| Formula | Symmetry | System | Theory | Remark | Result | expt. |
|---|---|---|---|---|---|---|
| ZnTe | P6422 | (11-20) surface, 7.1 Å film | HSE06 | - | calculated energy band gap 1.33 eV | bulk ZnTe (F-43m): band gap = 2.26 eV |
| Ru<sub>3</sub>TaGe<sub>2</sub> | - | (101) slab, approximately 11 Å thick, indexed in the ordered unit cell, with Pt on the outermost Ru sites | HSE06 | - | electronic density of states near the Fermi level (within about 0.2 eV) 0.282 states/eV per atom | - |
| HfIn2 | - | (010) film, about 14 Å thick, with Al for the outermost In | r2SCAN | - | electronic density of states near the Fermi level (within about 0.2 eV) 0.342 states/eV per atom | - |
| tetragonal ZrRb<sub>2</sub>Cl<sub>4</sub>Br<sub>2</sub> | I4/m | (101) slab, 17.9-Å-thick slab | PBEsol | - | calculated energy band gap 3.20 eV | bulk ZrRb2Cl4Br2 (alloy, Fm-3m): optical gap = 3.78 eV (optical band gap) |
| Pb2STe | R3m | (11-20) surface, 8.5 Å film | r2SCAN | - | E<sub>surf</sub> 0.27 J/m2 | - |
| rhombohedral Ga<sub>3</sub>In<sub>2</sub>PSb<sub>4</sub> | R3m | - | r2SCAN | - | mean atomic volume 29.6 Å3/atom | - |
| trigonal CaSrS<sub>2</sub>O<sub>8</sub> | P-3m1 | Cl substitutional on O (Cl<sub>O</sub>) (1-fold site), site fraction 1/24 | PBEsol | - | total magnetic moment per cell 1 μB; largest atomic spin magnetic moment 0.278 μB | - |
| tetragonal GaV<sub>2</sub>Ta | P4/mmm | Pb substitutional on Ga (Pb<sub>Ga</sub>), site fraction 1/8 | r2SCAN | - | lattice parameter a 3.222 Å; unit-cell edge length c 5.793 Å; average bond length at the dopant site (14 nearest neighbors) 2.911 Å; change in average atomic volume 1.946 % | - |
| Sc2PtSn | P21/m | - | PBEsol | - | incompressibility 104 GPa | - |
| monoclinic Mo<sub>2</sub>Sb<sub>3</sub> | C2/m | (100) slab, 11.8-Å-thick slab | r2SCAN | - | E<sub>surf</sub> 0.62 J/m2 | - |
| tetragonal WTiN | I4<sub>1</sub>md | (110) slab, 8.9-Å-thick slab | r2SCAN+SOC | - | calculated energy band gap 0.00 eV | - |
| L12 Ni<sub>3</sub>Mn | Pm-3m | Si substitutional on Ni (Si<sub>Ni</sub>), site fraction 1/24 | PBEsol | doubtful | total magnetic moment per cell 35.92 μB | - |
| Au2Ag | Cmcm | (100) surface, 4.1 Å film | WC | doubtful | electronic density of states near the Fermi level (within about 0.2 eV) 0.289 states/eV per atom | - |
| monoclinic Ti<sub>2</sub>FeKO<sub>6</sub> | C2/c | - | PBEsol+DMFT | not the ground state | maximum long-time d-shell magnetic moment in the paramagnetic phase 4.607 μB; max. instantaneous d moment 4.646 μB | - |
| trigonal Ga<sub>6</sub>SbAs<sub>5</sub> | P31m | neutral Cu at an interstitial site (Cu<sub>i</sub>), 36-atom host supercell, chemical potentials taken from the elemental phases | LDA | doubtful: it includes the strain energy of another functional's geometry | formation energy 1.50 eV | - |
| orthorhombic Ru<sub>2</sub>SrGe<sub>2</sub> | Fddd | - | rMS-RPBEl | - | calculated energy band gap 0.00 eV | - |